First-principles data

CrGeWO6 [P4_2nm, tetragonal] was studied in r²SCAN+U, where its calculated smallest valence-to-conduction band separation at the same k-point equals 2.36 eV and its calculated band gap in the presence of spin-orbit coupling equals 2.12 eV. C6H4B2Cl6N2Se [C2/c] was studied in r²SCAN+rVV10, where its calculated smallest valence-to-conduction band separation at the same k-point equals 1.97 eV. Within HSE, Y6IrBr10 [P-1, triclinic] is found to have a calculated smallest valence-to-conduction band separation at the same k-point of 0.58 eV. Within HSE, Tl4Ce3S8 [R-3m, rhombohedral] is found to have a calculated smallest valence-to-conduction band separation at the same k-point of 0.97 eV, a calculated band gap in the presence of spin-orbit coupling of 0.77 eV and a calculated spin-orbit-corrected direct band-gap energy of 0.87 eV. RbAu(SO4)2 [C2/m, monoclinic] was studied in HSE, where its calculated smallest valence-to-conduction band separation at the same k-point equals 2.96 eV, its calculated band gap in the presence of spin-orbit coupling equals 3.05 eV and its calculated spin-orbit-corrected direct band-gap energy equals 3.05 eV. Within HSE, CaAg2O4 [Pbcm, orthorhombic] is found to have a calculated smallest valence-to-conduction band separation at the same k-point of 2.29 eV and a calculated band gap in the presence of spin-orbit coupling of 2.21 eV. Within r²SCAN+U, Co3TeO8 [P1, triclinic] is found to have a calculated smallest valence-to-conduction band separation at the same k-point of 0.23 eV and a calculated band gap in the presence of spin-orbit coupling of 0.14 eV. InPaSe3 [Cmcm, orthorhombic] was studied in HSE, where its calculated smallest valence-to-conduction band separation at the same k-point equals 1.75 eV, its calculated band gap in the presence of spin-orbit coupling equals 1.31 eV and its calculated spin-orbit-corrected direct band-gap energy equals 1.54 eV. In the lab, ZnO (hexagonal) shows a band gap of 3.3 eV (4 K, direct). In the lab, ZnO (wurtzite, P63mc) shows a band gap of 3.2 eV. ZnO [P6_3mc, hexagonal] was studied in HSE, where its calculated smallest valence-to-conduction band separation at the same k-point equals 2.44 eV and its calculated band gap in the presence of spin-orbit coupling equals 2.42 eV. Within HSE, CeSe2Cl2 [C2/m] is found to have a calculated smallest valence-to-conduction band separation at the same k-point of 1.33 eV and a calculated band gap in the presence of spin-orbit coupling of 1.18 eV. Within HSE, FePaGe2O8 [I-4m2, tetragonal] is found to have a calculated smallest valence-to-conduction band separation at the same k-point of 3.67 eV and a calculated band gap in the presence of spin-orbit coupling of 3.37 eV. C6H12N2O8 [P2_1/c, monoclinic] was studied in HSE, where its calculated smallest valence-to-conduction band separation at the same k-point equals 5.60 eV and its calculated band gap in the presence of spin-orbit coupling equals 5.57 eV. Li2CuIBr2 [Cmc2_1, orthorhombic] was studied in HSE, where its calculated smallest valence-to-conduction band separation at the same k-point equals 4.10 eV, its calculated band gap in the presence of spin-orbit coupling equals 3.99 eV and its calculated spin-orbit-corrected direct band-gap energy equals 3.99 eV. Within GW (G₀W₀@r²SCAN), Mg3MnO4 [I4/mmm] is found to have a calculated smallest valence-to-conduction band separation at the same k-point of 4.18 eV, a calculated band gap in the presence of spin-orbit coupling of 4.05 eV, a VBM quasiparticle weight Z of 0.74 and a quasiparticle renormalization factor Z at the CBM of 0.84. Within HSE, TlMg4Mn6O15 [R32, rhombohedral] is found to have a calculated smallest valence-to-conduction band separation at the same k-point of 2.28 eV and a calculated band gap in the presence of spin-orbit coupling of 2.27 eV. Na2PmAcSe4 [P2/m, monoclinic] was studied in r²SCAN+rVV10 (remark: 4f levels left out), where its calculated smallest valence-to-conduction band separation at the same k-point equals 2.36 eV, its calculated band gap in the presence of spin-orbit coupling equals 2.20 eV and its calculated spin-orbit-corrected direct band-gap energy equals 2.24 eV. Within HSE, Rb2Cd2SeS2 [C2/m, monoclinic] is found to have a calculated smallest valence-to-conduction band separation at the same k-point of 1.80 eV and a calculated band gap in the presence of spin-orbit coupling of 1.77 eV. U2H2I3Br [P3m1, trigonal] was studied in r²SCAN+rVV10, where its calculated smallest valence-to-conduction band separation at the same k-point equals 0.82 eV and its calculated band gap in the presence of spin-orbit coupling equals 0.69 eV. Within r²SCAN, NaCeClF4 [C2/m, monoclinic] is found to have a calculated smallest valence-to-conduction band separation at the same k-point of 1.15 eV. Experiment gives AlN (F-43m) a band gap of 5.34 eV (zinc blende, indirect). Experiment gives AlN (F-43m) a smallest direct gap of 5.93 eV (film, spectroscopic ellipsometry). AlN [F-43m] was studied in HSE, where its calculated smallest valence-to-conduction band separation at the same k-point equals 5.55 eV and its calculated band gap in the presence of spin-orbit coupling equals 4.54 eV. MnAm(SeO3)2Cl [P-1, triclinic] was studied in r²SCAN+U, where its calculated smallest valence-to-conduction band separation at the same k-point equals 0.69 eV and its calculated band gap in the presence of spin-orbit coupling equals 0.57 eV. PtSBr2 [P-1, triclinic] was studied in HSE, where its calculated smallest valence-to-conduction band separation at the same k-point equals 2.33 eV, its calculated band gap in the presence of spin-orbit coupling equals 2.26 eV and its calculated spin-orbit-corrected direct band-gap energy equals 2.26 eV. Within HSE, Ca5TaN5 [Pbcm, orthorhombic] is found to have a calculated smallest valence-to-conduction band separation at the same k-point of 2.59 eV, a calculated band gap in the presence of spin-orbit coupling of 2.51 eV and a calculated spin-orbit-corrected direct band-gap energy of 2.59 eV. BaPuF6 [Fm-3m, cubic] was studied in HSE, where its calculated smallest valence-to-conduction band separation at the same k-point equals 4.10 eV.